Calculated properties

| crystal | symmetry | system | functional | remark | result | observed |
|---|---|---|---|---|---|---|
| Y2Pd6Sb3 (yttrium palladium antimonide) | P-62m | (10-10) surface, d_slab = 6.6 Å | MACE-MPA-0 (machine-learned potential) | - | surface energy 0.92 J/m2 | - |
| Hf2Se7TeTi2 | Pm | sheet, 2-layer stack | LDA | doubtful | work function 5.50 eV | - |
| TaNiGe (tantalum nickel germanide) | P-62m | neutral Ta on the Ni site, 27-site supercell | HSE06 | - | density of states within about 0.4 eV of the Fermi level 0.391 states/eV per atom | - |
| Nb5W4 intermetallic | I4/mmm | (110) surface, d_slab = 13.7 Å | PBEsol | - | calculated band gap 0.00 eV | - |
| SrY2O4 (strontium yttrium oxide) | I41/amd | Na replacing Sr, substituted fraction x = 1/4 | PBEsol | - | net spin moment of the cell 0.959 μB; largest spin moment on one atom 0.094 μB | - |
| Bi2Se2Te | Immm | (100) surface, 12.7 Å film | PBEsol | - | calculated band gap 0.75 eV | bulk Bi2Se2Te (alloy, R-3m): band gap = 0.25 eV (ARPES at 10-80 K) |
| BaCo2Si2 (barium cobalt silicide) | I4/mmm | Ga replacing Si, substituted fraction x = 1/10 | r²SCAN | - | density of states within about 0.4 eV of the Fermi level 0.418 states/eV per atom | - |
| Zr3Ta2C5 | C2/m | (100) surface, 18.7 Å film | HSEsol | - | calculated band gap 0.00 eV | - |
| NiAuSn2 intermetallic | Pmmn | (100) surface, d_slab = 3.8 Å | r²SCAN | - | density of states within about 0.2 eV of the Fermi level 0.638 states/eV per atom | - |
| Sc2InGaN4 | Pmmm | neutral Li interstitial, 32-atom cell, from the pure elements | r²SCAN | - | defect formation energy 1.97 eV | - |
| ScInZnSe3 (scandium indium zinc selenide) | Cmcm | (110) surface, d_slab = 11.2 Å | HSE06 | - | calculated smallest direct gap 2.483 eV | - |
| PrCoGe | P4/nmm | - | PBEsol+DMFT | - | largest lasting moment of a d shell in the paramagnet 0.347 μB; largest instantaneous moment of a d shell 1.450 μB | - |